First-principles data

DFT-PBE predicts that ZnCo<sub>3</sub>Si<sub>5</sub> (space group P3m1) (+1.2% biaxial strain in the (0001) plane) has a V/N of 13.4 Å³/atom.
DFT-PBEsol predicts that ordered Ca<sub>3</sub>AsCl<sub>1.5</sub>Br<sub>1.5</sub> (space group Pmmm) has a relative energy vs. P-4m2 ordering of 2.682 meV atom⁻¹ and a hole effective mass (harmonic mean over directions) of 0.358 mₑ.
RPBE predicts that Ni<sub>5</sub>PtFe<sub>2</sub>Mn<sub>2</sub> (space group P4mm) (+1% uniaxial strain along [001]) has a magnetic moment of 1.60 Bohr magnetons per atom.
DFT-PBE gives CsBa2AsBr2 (space group P-6m2) (+0.75% biaxial strain in the (0001) plane) a V/N of 42.6 Å³/atom.
MEAM (force field) gives Si<sub>2</sub>C (space group P3m1) (at 4 GPa) a V/N of 12.4 Å³/atom.
optB88-vdW predicts that NbRuSr<sub>2</sub>O<sub>6</sub> (space group I4/m) (-1.5% biaxial strain in the (001) plane) has a DOS near E<sub>F</sub> (about ±0.2 eV) of 0.353 states/eV per atom, a DOS spin polarization near E<sub>F</sub> of -75.71 % and a largest local spin magnetic moment μ<sub>spin</sub> of 0.686 μB.
GW (G0W0@PBE) gives TiGeN2O (space group Cc) a calculated VBM–CBM gap of 4.35 eV.
PBE+D3(BJ) gives W<sub>3</sub>TaSe<sub>6</sub>Te<sub>2</sub> (space group Pm) an avg. NN distance at the Ta site (6 neighbors) of 2.605 angstrom.
PET-MAD-S 1.6 (machine-learned potential) predicts that AlIn<sub>2</sub>SbAs<sub>2</sub> (space group Imm2) has a K<sub>0</sub> of 54 GPa.
PET-OMat-S (machine-learned potential) predicts that YSc2In2N5 (space group R3m) (R3m order with 12% unlike pairs) has a ΔE<sub>f</sub> of -1.01 eV per atom.
DFT-r2SCAN gives NiRuSi<sub>2</sub> (space group P2<sub>1</sub>) (+1.6% biaxial strain in the (100) plane) a V/N of 12.2 Å³/atom.
PET-MAD-S 1.6 (machine-learned potential) predicts that ScAlO3 perovskite (space group Pnma) has a V/N of 9.3 Å³/atom. Experiment gives ScAlO3 (Pnma) a volume of 9.30 Å³/atom (diffraction).
optB88-vdW gives NbRu2Al (space group Fm-3m) a ν<sub>VRH</sub> of 0.288, a longitudinal sound speed in the polycrystalline material of 6.520 km/s, a polycrystalline shear wave velocity of 3.558 km/s and a Debye temperature (elastic) of 481.4 K.
DFT (LDA) gives rock-salt AgF (-1.2% uniaxial strain along [001]) an average Fermi velocity of 2.274 10⁵ m/s, an E<sub>strain</sub> of 0.171 meV atom⁻¹ and an axial stress under uniaxial loading (tensile positive) of -0.397 GPa.
r²SCAN+SOC gives Ta2Cl (space group C2/m) a DOS near E<sub>F</sub> (about ±0.2 eV) of 0.684 states/eV per atom and an average Fermi velocity of 3.850 10⁵ m/s.
PET-OMAD-S+D3(BJ) (machine-learned potential) gives GeSi<sub>5</sub>C<sub>6</sub> (space group P3m1) (on the lattice of SnSi5C6) a shear modulus (VRH average) of 162.1 GPa, an isotropic Young's modulus in the Voigt–Reuss–Hill (VRH) scheme of 369.0 GPa, an elastic tensor component C<sub>11</sub> of 408.2 GPa, an elastic tensor component C<sub>12</sub> of 77.08 GPa, an elastic tensor component C<sub>13</sub> of 30.36 GPa and an elastic tensor component C<sub>33</sub> of 439.1 GPa.
DFT-PBEsol predicts that Fe<sub>3</sub>CoB<sub>4</sub> (space group Pm) (-3.6% biaxial strain in the (010) plane, other dimensions held) has a magnetic moment of 0.38 Bohr magnetons per atom.
DFT-PBEsol predicts that ordered InP<sub>0.4</sub>As<sub>0.6</sub> (space group R3m) has a density of 5.283 g/cm³, an average distance from each atom to its closest neighbor of 2.586 angstrom, a lattice parameter a of 4.247 angstrom, a unit-cell parameter c of 51.97 angstrom and an avg. NN distance at the In site (4 neighbors) of 2.600 angstrom.
PET-MAD-S 1.6 (machine-learned potential) predicts that ordered SrZr<sub>0.5</sub>Ti<sub>0.5</sub>O<sub>3</sub> (space group I4/m) (+0.75% biaxial strain in the (100) plane) has a V/N of 13.0 Å³/atom.
revTPSS gives AlGaInAs<sub>3</sub> (space group Pmn2<sub>1</sub>) (remark: doubtful: it includes the strain energy of another functional's geometry) a relative energy vs. Cm ordering of 7.304 meV atom⁻¹.
HSE06@PBE gives W3MoS7Se (space group P3m1) (-1% biaxial strain in the (0001) plane) a calculated min. direct gap of 1.774 eV.
DFT (LDA) gives FeMnBa<sub>2</sub>O<sub>6</sub> (space group P4/mmm) a DOS near E<sub>F</sub> (about ±0.2 eV) of 0.389 states/eV per atom, a DOS spin polarization near E<sub>F</sub> of 51.83 % and a largest local spin magnetic moment μ<sub>spin</sub> of 2.982 μB.
PET-OMAD-S+D3(BJ) (machine-learned potential) gives CaLiP (space group P-62m) (+2% biaxial strain in the (0001) plane, other dimensions held) an E<sub>strain</sub> of 5.325 meV atom⁻¹ and a direction-averaged in-plane stress σ<sub>ip</sub> (positive for tension) of 2.302 GPa.
SevenNet-l3i5 (machine-learned potential) predicts that ordered Mg<sub>0.75</sub>Cd<sub>0.125</sub>Zn<sub>0.125</sub>O (space group P4/mmm) (-1% uniaxial strain along [001]) has a V/N of 10.4 Å³/atom.
DFT-HSE06 gives PbO (space group P4/nmm) (on the lattice of SnO) a calculated VBM–CBM gap of 0.78 eV. In the lab, unstrained PbO (litharge (α, tetragonal), P4/nmm) shows a band gap of 1.9 eV.
DFT (LDA) predicts that L11 CuNi (space group R-3m) has a density of 9.740 g/cm³, an average distance from each atom to its closest neighbor of 2.446 angstrom, a lattice parameter a of 2.446 angstrom, a unit-cell parameter c of 12.06 angstrom and an avg. NN distance at the Cu site (12 neighbors) of 2.452 angstrom.
DFT-PBEsol gives VWO<sub>4</sub> (space group Cmmm) (at 8 GPa) a DOS near E<sub>F</sub> (about ±0.2 eV) of 0.545 states/eV per atom.
DFT-PBEsol predicts that SrAlSiH (space group P3m1) (on the lattice of SrAlGeH) has an elastic tensor component C<sub>33</sub> of 56.99 GPa, an elastic tensor component C<sub>44</sub> of 41.41 GPa, a ν<sub>VRH</sub> of 0.180, a longitudinal sound speed in the polycrystalline material of 5.764 km/s, a polycrystalline shear wave velocity of 3.601 km/s and a Debye temperature (elastic) of 443.5 K.
DFT-PBEsol gives ordered Hf<sub>0.75</sub>Zr<sub>0.25</sub>O<sub>2</sub> (space group P-42m) (+1% uniaxial strain along [001]) a mean transverse strain ε<sub>trans</sub> of -0.107 %.
EAM (force field) gives Pt<sub>3</sub>Co<sub>5</sub>Ni<sub>2</sub> (space group P3m1) (remark: without LO-TO splitting) a highest optical phonon frequency at Γ of 311 1/cm.
DFT-r2SCAN predicts that Mo<sub>6</sub>BaS<sub>8</sub> (space group R-3) (-1.5% biaxial strain in the (0001) plane, other dimensions held) has an average distance from each atom to its closest neighbor of 2.450 angstrom, a shortest Ba–neighbor distance in the first coordination shell of 2.989 angstrom and a largest Ba–ligand distance in the first coordination shell of 3.190 angstrom.
DFT-PBE gives B4 MgO (+1.12% shear strain between [1-100] and [11-20]) a calculated min. direct gap of 3.517 eV. Measurements on unstrained MgO (rock-salt, Fm-3m) find a band gap of 7.8 eV (approximate).